Calculated properties

With GGA-PBEsol, we obtain for the point defect Sn_In (next to 1 As and 3 P) in triclinic In2Ga4P5As [P1] (on 1 of 4 sublattice sites) a calculated largest eigenvalue gap in the neighborhood of the Fermi level of 0.611 eV and a calculated energy of the lowest unoccupied state relative to the highest occupied state of 0.000 eV.

With SCAN, we obtain for tetragonal CaPb [P4/mmm] a mean atomic volume of 29.3 Å³/atom.

Calculations on a (001) film of AlAs (about 8 Å thick, with Ga for the outermost Al) with PW91 yield an electronic DOS in a window of about ±0.2 eV centered on the Fermi energy of 0.445 states/eV per atom.

With PW91, we obtain for a (001) slab of orthorhombic Nb3N5 [Cmcm] (5.2-Å-thick slab) an ionization energy of 5.25 eV.

When WO3 (P21/c) is measured, the formation enthalpy is -842.9 kJ/mol. With GGA-PBE, we obtain for hexagonal WO3 [P6/mmm] a formation enthalpy of -2.21 eV atom⁻¹.

Calculations on a (11-20) slab of trigonal Al3BiAsSb [P3m1] (6.4-Å-thick slab) with LDA (remark: doubtful: the gap is so narrow that the bands may be crossed or inverted) yield a calculated energy band gap of 0.12 eV.

Calculations on a (100) slab of tetragonal SrCu2Sb2 [P4/nmm] (6.8-Å-thick slab) with PET-OMAD-S (machine-learned potential) yield a surface energy σ of 0.62 J m⁻².

When ScCrO3 (Pnma) is measured, the ordered moment is 2.7 μB (for Cr, 1.5 K, neutron powder diffraction). With LDA, we obtain for rhombohedral ScCrO3 [R3c] a maximum local spin moment of 2.966 Bohr magnetons.